DFT results

Crystal, Symmetry, Case, observed, Method, Result
body-centered cubic molybdenum, -, +0.8% biaxial strain in the (001) plane, "Mo (Im-3m): product of resistivity and mean free path 7.7 10⁻¹⁶ Ω m² (film, 295 K, by Fuchs' model, Fuchs-Sondheimer fit of resistivity against thickness); unstrained Mo (Im-3m): plasma energy 7.5 eV, plasma energy 7.46 eV (by Drude fit to optical constants), plasma energy 7.2 eV (295 K, Drude fit)", DFT-PBEsol, average DOS within approximately ±0.2 eV of the Fermi level 0.625 states/eV per atom; mean Fermi velocity ⟨v_F⟩ 7.890 10⁵ m/s; directionally averaged bare plasma frequency 8.693 eV; in-plane Drude plasma frequency 8.653 eV; Drude ħω_p (c-axis component) 8.771 eV; (ρλ)_avg over directions 5.961 10⁻¹⁶ Ω m²
CsCl-type ruthenium monoaluminide, -, "+1.6% uniaxial strain along [110], other dimensions held", -, PW91, average DOS within approximately ±0.2 eV of the Fermi level 0.790 states/eV per atom; mean Fermi velocity ⟨v_F⟩ 5.549 10⁵ m/s
HfVWC2, R3m, -, -, PBE+rVV10L, average DOS within approximately ±0.2 eV of the Fermi level 0.328 states/eV per atom
Hf2ZrTaN4, I-4m2, -, -, RPBE, average DOS within approximately ±0.2 eV of the Fermi level 0.369 states/eV per atom
AlB2-type ZrB2, P6/mmm, -, -, WC, average DOS within approximately ±0.2 eV of the Fermi level 0.103 states/eV per atom
rock-salt tin monoarsenide, -, -, -, PBE+rVV10L, average DOS within approximately ±0.2 eV of the Fermi level 0.330 states/eV per atom; mean Fermi velocity ⟨v_F⟩ 14.47 10⁵ m/s; directionally averaged bare plasma frequency 8.705 eV; (ρλ)_avg over directions 9.478 10⁻¹⁶ Ω m²
B2 MgAg, Pm-3m, +1.6% biaxial strain in the (110) plane, -, DFT-PBE, average DOS within approximately ±0.2 eV of the Fermi level 0.290 states/eV per atom; mean Fermi velocity ⟨v_F⟩ 12.62 10⁵ m/s; directionally averaged bare plasma frequency 8.366 eV; (ρλ)_avg over directions 9.347 10⁻¹⁶ Ω m²; direction-averaged in-plane stress σ_ip (positive for tension) 1.881 GPa
WMoGe4, P4/mmm, -, -, WC, average DOS within approximately ±0.2 eV of the Fermi level 0.269 states/eV per atom
YGa2, P6/mmm, +3.6% biaxial strain in the (0001) plane, -, DFT (r2SCAN), average DOS within approximately ±0.2 eV of the Fermi level 0.400 states/eV per atom; mean Fermi velocity ⟨v_F⟩ 6.887 10⁵ m/s; directionally averaged bare plasma frequency 5.092 eV; in-plane Drude plasma frequency 4.847 eV; Drude ħω_p (c-axis component) 5.551 eV; (ρλ)_avg over directions 13.74 10⁻¹⁶ Ω m²
C15 SrIr2, -, -, -, DFT (LDA), average DOS within approximately ±0.2 eV of the Fermi level 1.005 states/eV per atom
AuAgIn, F-43m, -, -, DFT (r2SCAN), average DOS within approximately ±0.2 eV of the Fermi level 0.374 states/eV per atom; mean Fermi velocity ⟨v_F⟩ 11.68 10⁵ m/s; directionally averaged bare plasma frequency 8.209 eV; (ρλ)_avg over directions 9.231 10⁻¹⁶ Ω m²
TaSiC2, R3m, -, -, DFT (r2SCAN), average DOS within approximately ±0.2 eV of the Fermi level 0.359 states/eV per atom; mean Fermi velocity ⟨v_F⟩ 3.818 10⁵ m/s; directionally averaged bare plasma frequency 3.786 eV; in-plane Drude plasma frequency 3.816 eV; Drude ħω_p (c-axis component) 3.725 eV; (ρλ)_avg over directions 15.78 10⁻¹⁶ Ω m²
HfMoN2, P-6m2, on the lattice of HfNbN2, -, DFT-PBE, average DOS within approximately ±0.2 eV of the Fermi level 0.630 states/eV per atom; mean Fermi velocity ⟨v_F⟩ 2.912 10⁵ m/s
L12 Zr3Al, -, -, -, PBE+SOC, average DOS within approximately ±0.2 eV of the Fermi level 0.721 states/eV per atom; mean Fermi velocity ⟨v_F⟩ 3.390 10⁵ m/s
inverse perovskite Sc3InN, -, -, -, AM05, average DOS within approximately ±0.2 eV of the Fermi level 0.462 states/eV per atom
rock-salt hafnium(III) nitride, Fm-3m, at 1.5 GPa, "HfN (Fm-3m): plasma energy 7.3 eV (film, 295 K, Drude-Lorentz fit to published optical spectra)", DFT (r2SCAN), average DOS within approximately ±0.2 eV of the Fermi level 0.298 states/eV per atom; mean Fermi velocity ⟨v_F⟩ 11.11 10⁵ m/s; directionally averaged bare plasma frequency 9.382 eV; (ρλ)_avg over directions 6.558 10⁻¹⁶ Ω m²